Calculated properties

1. Mg2Cd3Se5 (I-4m2), (001) surface: r2SCAN+rVV10 surface energy 0.6 J/m²
2. Ca2BeSeO4F4 (I-4m2): r²SCAN density 3.30 g/cm³, energy above competing phases 8 meV/atom, cohesive energy 4.97 eV/atom
3. MgHfW3O12 (magnesium hafnium tungsten oxide) (P2_13): HSE06 calculated band gap 5.7 eV
4. MgBe2N2 (magnesium beryllium nitride) (P-3m1), face: (0 0 1): r²SCAN mean surface energy of the equilibrium shape 1.25 J/m², share of the equilibrium shape on its main form of face 88 %, flatness of the equilibrium shape 1, elongation of the equilibrium shape 1.07, sphericity of the equilibrium shape 0.84, formation energy of a 5 nm particle -1.129 eV per atom
5. Au2Hf3Zr4N6 (gold hafnium zirconium nitride) (R-3m): r²SCAN density 11.35 g/cm³, energy above competing phases 67 meV/atom, cohesive energy 6.80 eV/atom, states at Fermi level 0.28 per eV per atom
6. Ir7Si4 (iridium silicide) (R-3m): r²SCAN energy of formation -0.6 eV per atom
7. LaNiGe3 (lanthanum nickel germanide) (I4mm), element: Ni: r2SCAN, with a core hole mean Ni 2p3/2 binding energy with a core hole 853.08 eV, range of the Ni 2p3/2 binding energies over the sites 0.00 eV
8. Tc6Ni3Pd5 (P-6): r²SCAN shear modulus 105 GPa, Young's modulus 275 GPa
9. CeHf3O8 (cerium hafnium oxide) (P-1): r²SCAN calculated least direct gap 2.39 eV
10. Ni2Ge2P(100) surface (P2_1/m), without spin polarization: r²SCAN work function 4.6 eV
11. WAcLa2O6Cl3(1-10) surface (P2_1/m): r2SCAN+rVV10 ionization potential 7.0 eV
12. NbMnSi (niobium manganese silicide) (Pnma): r²SCAN bulk modulus 185 GPa
13. MgZrN2 (magnesium zirconium nitride) (I4_1/amd), neutral N-site vacancy (VN): r²SCAN change of the net moment by a vacancy 0.00 μB
14. CoMn2V3O8 (cobalt manganese vanadium oxide) (R-3m): r²SCAN (remark: the magnetic order is undecided) largest atomic moment 3.87 μB, magnetisation 0.00 T
15. ordered TiGa0.5Al0.5(101) surface (P4/mmm): r²SCAN surface energy 2.0 J/m²
16. W7LaCa7SbO32 (P-4), neutral O-site vacancy (VO): r²SCAN change of the net moment by a vacancy 0.00 μB
17. MgCu3 intermetallic (R3m): r²SCAN volume 14 Å³ per atom
18. CaTe (calcium telluride) (F-43m): r²SCAN volume 44 Å³ per atom [experimental value: CaTe (Fm-3m): volume = 31.93 Å³/atom (diffraction)]
19. InOCl (Pmmn): r2SCAN+rVV10 density 4.75 g/cm³, energy above competing phases -5 meV/atom, cohesive energy 3.98 eV/atom [experimental value: density = 4.64 g/cm³]
20. ordered Sr0.5Ca0.5CO3 (Pmc2_1): r²SCAN density 3.34 g/cm³, energy above competing phases 3 meV/atom, cohesive energy 6.04 eV/atom
21. CaMgS2 (calcium magnesium sulfide) (R-3m): r2SCAN+rVV10 bulk modulus 71 GPa
22. IrInRb2Te2S2 (R-3m): HSE06 calculated band gap 0.8 eV
23. CsSi (cesium silicide) (I4_1/acd): r2SCAN+rVV10 energy of formation -0.2 eV per atom
24. Fe3Ni intermetallic (P4/mmm): r²SCAN density 8.10 g/cm³, energy above competing phases 27 meV/atom, cohesive energy 4.70 eV/atom, states at Fermi level 0.78 per eV per atom
25. La3AlC3 (lanthanum aluminum carbide) (Pmma): r2SCAN+rVV10 energy of formation -0.4 eV per atom
26. C8O15S(20-25) surface (R3): r2SCAN+rVV10 surface energy 0.1 J/m²
27. Fe5Co6Si (iron cobalt silicide) (Immm): r²SCAN bulk modulus 204 GPa
28. CoV3O9 (cobalt vanadium oxide) (C2/c): r²SCAN density 3.23 g/cm³, energy above competing phases 30 meV/atom, cohesive energy 5.63 eV/atom
29. MgZnBe2Te4 (I-4): HSE06 complexity factor of the holes in HSE06 1.7, hole mass in HSE06, in the lightest direction 0.51 mₑ, hole mass in HSE06, in the heaviest direction 0.51 mₑ, least vertical distance from the holes' band to the next, near its edge, in HSE06 0.01 eV, assured complexity factor of the holes in HSE06 1.7, assured density-of-states mass of the holes in HSE06 0.74 mₑ
30. Ir3Ga intermetallic (P6_3/mmc), (10-10)-oriented surface, slab: large: the study of adsorption in BEEF-vdW (on RPBE's structures) spread of the adsorption energy of O over BEEF-vdW's ensemble 0.20 eV, spread of the adsorption energy of CO over BEEF-vdW's ensemble 0.28 eV, spread of the adsorption energy of O less that of CO over BEEF-vdW's ensemble 0.39 eV
31. MnRh2Ga2Al2 intermetallic (P4mm): r²SCAN volume 15 Å³ per atom
32. RbHgF3 (rubidium mercury fluoride) (Pnma): r2SCAN+rVV10 net moment 0.0 μB per atom